First-principles data

- MnNa<sub>5</sub>O<sub>5</sub> (C2/c), spins alternating (001) planes: r2SCAN highest spin moment of any atom 1.949 μB
- GaAlBaO<sub>3</sub>Br<sub>2</sub> (P-62c): PBEsol mass per unit volume 4.927 g/cc, average nearest-neighbour interatomic distance 2.184 Å, length of lattice vector a 5.630 Å, unit cell dimension c 10.85 Å, avg. NN distance at the Br site (2 neighbors) 2.712 Å
- fluorite-type barium fluoride: r2SCAN heat of formation -4.15 eV atom⁻¹; vs measured: formation enthalpy -286.5 kcal/mol, or -4.141 eV/atom
- ZrSnS<sub>2</sub>Se<sub>2</sub>, 2D form: r2SCAN (remark: doubtful) electron work function 6.23 eV
- rock salt indium nitride: optB88-vdW bulk modulus K 162 GPa; vs measured: bulk modulus 170 GPa (rocksalt)
- InGa3Se3S (P3m1), +4.5% uniaxial strain along [1-100]: PBE+D3(BJ) E<sub>strained</sub> − E<sub>unstrained</sub> 11.23 meV per atom, tension-positive uniaxial stress 3.173 GPa
- rosiaite-type strontium metaantimonate, -1.2% biaxial strain in the (0001) plane: PBE0@PBE calculated E<sub>g</sub> 5.46 eV; vs measured: unstrained SrSb2O6 (P-31m): band gap 5.0 eV (powder, optical)
- WMo (R-3m): PET-OMAD-S (machine-learned potential) volume per atom 15.9 Å3/atom
- RuHfBa<sub>2</sub>O<sub>6</sub> (P4/mmm), -0.8% biaxial strain in the (001) plane: LDA (remark: not the ground state) calculated E<sub>g</sub> 0.00 eV
- rhombohedral yttrium oxyfluoride (R-3m), started as C2/m: SevenNet-l3i5 (machine-learned potential) volume per atom 13.6 Å3/atom; vs measured: volume 13.10 Å³/atom (diffraction)
- PdNi3Ge2Si2 (Pm), +2% biaxial strain in the (001) plane, other dimensions held: PBE average nearest-neighbour interatomic distance 2.390 Å, minimum first-shell distance around Si 2.340 Å, longest center-to-vertex distance in the Si coordination polyhedron 2.947 Å
- GePb<sub>4</sub> (R-3m): MACE-MPA-0 (machine-learned potential) frequency of the lowest Γ-point optical mode (negative values denote imaginary frequencies) 12.55 cm⁻¹